NiAs-type CrSb by PBE => net moment 1.35 μB per atom
GePb (P6₃mc, no. 186) by LDA => volume 31.1 Å³ per atom
BaNb₂O₆Sn (P4/mmm, no. 123), under biaxial strain of -3% in the (001) plane by PBEsol => density of states within about 0.2 eV of the Fermi level 0.302 states/eV per atom, mean in-plane stress, positive in tension -14.20 GPa
Ga₂GeO₇Si (Cm, no. 8) by PBE => computed smallest direct gap 2.821 eV
Si₂TiV (R3̄m, no. 166) by PBEsol => density of states within about 0.2 eV of the Fermi level 0.670 states/eV per atom, mean Fermi velocity 2.796 10⁵ m/s, Drude plasma energy (mean over directions) 3.219 eV, Drude plasma energy (in the basal plane) 3.579 eV, Drude plasma energy (along c) 2.337 eV, resistivity times mean free path, ρλ (mean over directions) 14.81 10⁻¹⁶ Ω m²
AgZr₂ (Cmcm, no. 63) by PET-OMAD-S (machine-learned potential) => volume 20.0 Å³ per atom [lab value: AgZr2 (I4/mmm): volume = 21.08 Å³/atom (diffraction)]
SrMnSbF (P4/nmm) by PBEsol => volume 20.7 Å³ per atom
Mo₃W (R3̄m, no. 166), -2.4% axial strain in the [11̄00] direction by EAM (force field) => energy relative to the unstrained cell 10.06 meV/atom, uniaxial stress, positive in tension -8.620 GPa
BeGeP₂ (I4̄2d, no. 122), +3% strain along the [001] axis, no transverse cell relaxation by SCAN => energy relative to the unstrained cell 8.054 meV/atom, uniaxial stress, positive in tension 4.840 GPa
AlAs₂Ga₂P (I4̄m2, no. 119) by PBEsol => hole mass (harmonic mean over directions) 0.171 m_e, shear modulus (Hill average) 44.60 GPa, Young's modulus (Hill average) 111.7 GPa, elastic constant C11 142.9 GPa, elastic constant C12 27.36 GPa
La2ScGaO6 (Fm-3m) by SevenNet-l3i5 (machine-learned potential) => energy of formation -2.99 eV per atom
AsGa₂P (R3m, no. 160), ordered R3m structure with 12% unlike-atom pairs by PBE => volume 22.3 Å³ per atom
β-GaSe (P63/mmc) by PET-MAD-S 1.6+D3(BJ) (machine-learned potential) => volume 24.4 Å³ per atom [lab value: volume = 24.13 Å³/atom (diffraction)]
Al6P2As3Sb (Cm) by PBE => lowest optical phonon at the zone centre (negative if imaginary) 73.62 cm⁻¹
Ag₄Au₃In₅ (Cm, no. 8), under biaxial strain of -1.5% in the (010) plane by optB88-vdW => volume 20.8 Å³ per atom
BiNi₂Sn (P6̄m2, no. 187) by PBEsol (remark: without LO-TO splitting) => top optical phonon 249 cm⁻¹